Calculated properties

Compound; Symmetry; System; Functional; Calculated band gap [eV]; measured
tetragonal bismuth oxyselenide; I4/mmm; -; HSE; 1.09; -
tetragonal CuORb; I4/mmm; -; HSE; 2.78; -
CdSnO3; Pnma; -; HSE; 2.64; band gap 3.0 eV (powder)
Zr2Co2Zn; P4/mbm; -; r2SCAN+rVV10; 0.00; -
monoclinic scandium metaphosphate; Cc; -; r²SCAN; 5.86; -
monoclinic Cu₂S₂Se₂SiZn; C2; -; HSE; 2.45; -
defect chalcopyrite cadmium gallium telluride; I-4; start: r²SCAN; GW (G0W0 from r2SCAN); 2.23; -
tetragonal cerium(IV) germanate; I4₁/amd; -; HSE; 3.33; -
YZnAsO; P4/nmm; -; HSE; 1.80; band gap 1.9 eV (optical)
monoclinic Cu₄Sr₃Zn₄; C2/m; spin polarisation off; r²SCAN; 0.00; -
Zn4TeS3; R3m; -; HSE; 1.19; -
Ag3AsS3; C2/c; -; DD-r2SCANH with spin-orbit coupling; 2.92; Ag3AsS3 (R3c): band gap 2.0 eV (approximate)
otavite (CdCO3); R-3c; -; HSE; 4.74; -
orthorhombic CdSSe₄Zn₄; Imm2; -; HSE; 2.30; -
rhombohedral AlAsMgSe; R3m; -; r²SCAN; 2.45; -
rhombohedral sodium gallate; R-3m; -; r2SCANh; 4.99; -
tetragonal BaO₇Sr₂Ti₂; I4/mmm; -; r²SCAN; 2.26; -
Ca2ScTaO6; P21/c; -; r2SCANh; 5.24; -
trigonal Ba₂PdSn₆; P-3m1; -; r²SCAN; 0.00; -
monoclinic La₂LiO₆Ta; P2₁/c; -; HSE; 5.64; -
Ba3MoO6; Fm-3m; -; DD-r2SCANH with spin-orbit coupling; 4.20; -
monoclinic Se₄Te; Cc; -; DD-r2SCANH with spin-orbit coupling; 1.00; Te0.2Se0.8 (alloy, P3121): band gap 1.53 eV (film, transmittance and reflectance)
Sr3GeO5; I4cm; -; r²SCAN; 3.48; -
InSbS; C2/m; -; r2SCAN+rVV10; 1.13; -
grattarolaite (Fe₃O₇P); -; -; HSE; 3.85; -
orthorhombic SnTe₃Tl₂; Pnma; -; r²SCAN; 0.69; -
triclinic Al₆Cl₂₄NaSb₇Te₈; P1; -; HSE; 1.98; -
cubic Cr₄GeSe₈; F-43m; -; HSE; 0.00; -
tetragonal Lu₂N₂Pt; I4/mmm; -; HSE; 0.00; -
monoclinic LaO₉Ta₃; P2₁/m; -; HSE; 5.21; LaO9Ta3 (perovskite): band gap 3.87 eV
tetragonal BCu₂GaS₄; I-4; -; HSE; 3.05; -
monoclinic Br₃SbZn₃; Pm; -; HSE; 1.56; -